Calculated properties

Within PET-OMat-S (machine-learned potential), rock-salt LaTe in Fm-3m, #225 is found to have a volume of 34 Å^3/atom. Measurements on it find a volume of 33.11 Å³/atom (diffraction). Pb4C3Ge in R3m, #160 was studied in rev-vdW-DF2, where its mean density of states in a window of roughly ±0.2 eV centred on EF equals 0.225 states/eV per atom. Cr3Ru3P2 in Pm was studied in DFT (PBEsol), where its D_calc equals 8.700 g/cm³, its average distance from each atom to its closest neighbor equals 2.335 angstrom, its a-axis lattice constant equals 4.834 angstrom, its b-axis length equals 2.814 angstrom, its unit-cell parameter c equals 7.312 angstrom and its β (conventional cell) equals 90.52 °. A 2D form of Sb2STe2 (biaxial strain ε∥ = +1.2%) was studied in DFT (PBE), where its average electron effective mass equals 0.14 m_0. TiNbCuAl5 in P4/mmm, #123 ((001) biaxial strain, ε = +2%) was studied in DFT (PBEsol), where its mean density of states in a window of roughly ±0.2 eV centred on EF equals 0.816 states/eV per atom, its energy difference ΔE with respect to the unstrained lattice equals 9.897 meV per atom and its mean biaxial stress (tension positive) equals 5.030 GPa. Within rigid-ion Morse (force field), MgZnO2 in Cm (-1.5% biaxial strain in the (001) plane) is found to have an energy difference ΔE with respect to the unstrained lattice of 2.602 meV per atom and a mean biaxial stress (tension positive) of -2.372 GPa. Within DFT (PBEsol), a 2D form of ordered W0.5Mo0.5Se2 is found to have a VBM depth below vacuum of 5.2 eV. Within DFT (PBE), ZrSSe in R3m, #160 (using the SnSSe cell parameters) is found to have an average distance from each atom to its closest neighbor of 2.627 angstrom and a mean bond length between the Zr site and its 6 nearest neighbours of 2.654 angstrom. Within DFT (PBEsol), RhCuAl4 in P4/mmm, #123 (at a pressure of 9 GPa) is found to have a relative change in volume ΔV/V0 of -6.787 %. Within PBE+D3, Mg3N2O8 in P2_1/c, #14 (uniaxially strained by +1% along [001]) is found to have an average electron effective mass of 0.49 m_0. Within DFT (PBE), ReTcB4 in C2/m (+1.5% biaxial strain in the (001) plane) is found to have a computed Eg of 0.0 eV. Ga2Al2N2AsP in P2, #3 was studied in AM05, where its computed Eg equals 0.0 eV. Within DFT (LDA), β-Pb3P2O8 in R-3m is found to have a volume of 13 Å^3/atom. Experimentally, Pb3P2O8 (C2/c) has a volume of 15.05 Å³/atom (diffraction). Within AM05, CoNiB in Ima2, #46 is found to have a mean density of states in a window of roughly ±0.2 eV centred on EF of 1.057 states/eV per atom, a DOS spin polarization near EF of -26.70 % and a largest atomic spin magnetic moment of 0.267 μB. PbCdSSe in P-6m2, #187 was studied in PBE+D3(BJ), where its a-axis lattice constant equals 4.759 angstrom, its unit-cell parameter c equals 13.20 angstrom, its D_calc equals 5.526 g/cm³, its average distance from each atom to its closest neighbor equals 2.670 angstrom, its minimum first-shell distance around S equals 2.585 angstrom and its maximum first-shell S–neighbour separation r_max equals 2.748 angstrom. tetragonal K2SnBr6 (uniaxially strained by +2% along [100], zero transverse strain) was studied in MACE-MPA-0 (machine-learned potential), where its energy difference ΔE with respect to the unstrained lattice equals 0.509 meV per atom and its stress along the uniaxial loading direction (positive for tension) equals 0.216 GPa. Within rSCAN, NaFeO2 in C2/m, #12 is found to have a largest atomic spin magnetic moment of 4.055 μB. When NaFeO2 (β, Pna21) is measured, the ordered moment is 4.2 μB (for Fe, 290 K). CoTeO3F in P21/c was studied in DFT (r2SCAN), where its net spin moment equals 0.0 μ_B/atom. Within DFT (PBEsol), PbRuO3 in Pm-3m, #221 (at a pressure of 7.5 GPa) is found to have a volume of 12 Å^3/atom. B2 TiCu in Pm-3m (on the lattice of TiRu) was studied in DFT (PBE), where its average distance from each atom to its closest neighbor equals 2.668 angstrom and its mean bond length between the Cu site and its 8 nearest neighbours equals 2.668 angstrom. Within HSEsol, rutile GeO2 in P42/mnm is found to have a computed Eg of 3.6 eV. In experiments on GeO2 (P42/mnm), the band gap is 4.68 eV (rutile). Pd4Cu5Sn3 in P3m1, #156 was studied in DFT (PBE), where its volume equals 16 Å^3/atom. ScAlO3 in I4/mcm, #140 was studied in DFT (PBEsol), where its E_f equals -3.2 eV per atom. PbCd3Te4 in R3m, #160 was studied in DFT (PBEsol), where its computed Eg equals 0.8 eV. A 2D form of MgI2 was studied in DFT (LDA), where its computed Eg equals 3.5 eV. Na4AsI in I4/mmm, #139 was studied in WC, where its computed Eg equals 0.0 eV. YSc3AlN5 in R3m, #160 was studied in PET-OMat-S (machine-learned potential), where its volume equals 12 Å^3/atom. Within DFT (LDA), WMo2ReS8 in Pmm2, #25 (uniaxially strained by +1.5% along [001]) is found to have a mean density of states in a window of roughly ±0.4 eV centred on EF of 0.235 states/eV per atom. kochkarite (PbBi4Te7) (uniaxially strained by +2.4% along [11-20]) was studied in GLLB-SC, where its average electron effective mass equals 0.14 m_0. In experiments on PbBi4Te7 (P-3m1), the electron mass is 0.29 m_e (effective carrier mass, strongly degenerate n-type, plasma edge reflectivity). Within PET-OMat-S (machine-learned potential), Ba2NbSnO6 in P4/mmm, #123 ((110) biaxial strain, ε = +0.8%) is found to have an energy difference ΔE with respect to the unstrained lattice of 1.238 meV per atom and a mean biaxial stress (tension positive) of 1.659 GPa. rock-salt BaS in Fm-3m (-1% uniaxial strain along [001]) was studied in DFT (PBEsol), where its D_calc equals 4.441 g/cm³, its average distance from each atom to its closest neighbor equals 3.140 angstrom, its minimum first-shell distance around S equals 3.140 angstrom, its maximum first-shell S–neighbour separation r_max equals 3.176 angstrom and its average lateral strain equals 0.146 %. In experiments on unstrained BaS (Fm-3m), the density is 4.25 g/cm³ (given as specific gravity). Within GFN1-xTB (tight binding), ordered AlP0.2As0.8 in I-4, #82 ((001) biaxial strain, ε = -4.5%) is found to have a volume of 21 Å^3/atom.